{"compound": "tetrataenite (NiFe)", "system": "+2.25% shear strain between [100] and [001]", "method": "rev-vdW-DF2+SOC", "total magnetic moment per atom [μB per atom]": 1.55, "measured": "unstrained NiFe (alloy, Fm-3m): saturation moment per atom 1.64 μB (magnetic induction)"}
{"compound": "cesium iodate (CsIO3)", "space_group": "R3m", "system": "-0.8% biaxial strain in the (0001) plane", "method": "r²SCAN", "a [Å]": 6.568, "cell length c [Å]": 8.131, "mass per unit volume [g/cc]": 5.047, "strain perpendicular to the (0001) plane [%]": 0.531, "measured": "unstrained CsIO3 (R3m): a = 6.605 Å; unstrained CsIO3 (cubic, Pm-3m): density 4.85 g/cm³"}
{"compound": "B27-titanium monoboride", "system": "+4.5% uniaxial strain along [100]", "method": "SevenNet-l3i5 (machine-learned potential)", "E_strain [meV atom⁻¹]": 17.59, "axial stress under uniaxial loading (tensile positive) [GPa]": 11.66}
{"compound": "CaCu5-type YCo5", "system": "+1.5% uniaxial strain along [11-20]", "method": "GGA-PBEsol", "strain averaged over the two transverse directions [%]": -0.458}
{"compound": "hcp Fe", "space_group": "P63/mmc", "system": "+3% uniaxial strain along [1-100]", "method": "optB88-vdW", "DOS within ~0.2 eV of EF [states/eV per atom]": 1.305, "Fermi velocity averaged over the Fermi surface [10⁵ m/s]": 3.425, "E_strain [meV atom⁻¹]": 12.51, "axial stress under uniaxial loading (tensile positive) [GPa]": 12.66}
{"compound": "GaVSe4", "space_group": "Pnc2", "method": "GGA-PBEsol", "mass per unit volume [g/cc]": 5.972, "average distance from each atom to its closest neighbor [Å]": 2.445, "a [Å]": 6.408, "b lattice parameter [Å]": 5.279, "cell length c [Å]": 7.176, "average distance from the Se site to the atoms in its nearest-neighbour shell [Å]": 2.502}
{"compound": "HfTi2W2N5", "space_group": "R3m", "method": "r²SCAN+SOC", "remark": "doubtful: it includes the strain energy of another functional's geometry", "ΔHf [eV per atom]": -1.09}
{"compound": "Fe6CoPt2Mn", "space_group": "P4mm", "method": "SevenNet-0 (machine-learned potential)", "lowest q = 0 optical phonon frequency ν_opt (minus sign if imaginary) [cm⁻¹]": 55.33}